{"compound": "YNi4Sn", "space_group": "Cmmm, no. 65", "method": "MACE-MPA-0 (machine-learned potential)", "remark": "without LO-TO splitting", "highest zone-center phonon [cm⁻¹]": 295}
{"compound": "KAgSe", "space_group": "Cmcm, no. 63", "method": "r2SCAN", "remark": "without LO-TO splitting", "highest zone-center phonon [cm⁻¹]": 243}
{"compound": "beryllium oxide (BeO)", "space_group": "P42/mnm, no. 136", "system": "(110)-plane biaxial strain: +4.5%, cell clamped out of plane", "method": "MACE-MPA-0 (machine-learned potential)", "energy relative to the unstrained cell [meV/atom]": 41.50, "mean in-plane stress, positive in tension [GPa]": 18.65}
{"compound": "CdZn5SSe5", "space_group": "Pm", "system": "on the lattice of MgZn5SSe5", "method": "r2SCAN", "lowest optical phonon at the zone centre (negative if imaginary) [cm⁻¹]": 38.41, "mean electronic relative permittivity": 6.273, "long-wavelength refractive index (mean over directions)": 2.505}
{"compound": "Y3GaAlSb5", "space_group": "R3m, no. 160", "method": "HSE06", "volume [Å³ per atom]": 36.4}
{"compound": "Cs2PuCl6", "space_group": "P-3m1", "experimental value": "formation enthalpy -1982 kJ/mol (298.15 K, selected value of the NEA critical review)", "method": "PBEsol", "formation energy [eV per atom]": -2.01}
{"compound": "Ba2Cu2Cd2S5", "space_group": "C2/m, no. 12", "system": "uniaxial [001] strain of +1%", "method": "r2SCAN", "lattice constant a [Å]": 14.72, "lattice constant b [Å]": 4.097, "lattice constant c [Å]": 9.298, "density [g/cm³]": 5.103, "mean distance to the nearest neighbour [Å]": 2.527, "shortest distance from Cu to its first shell of neighbours [Å]": 2.284}
{"compound": "InAl3Sb3As", "space_group": "P3m1, no. 156", "method": "LDA", "bulk modulus [GPa]": 56}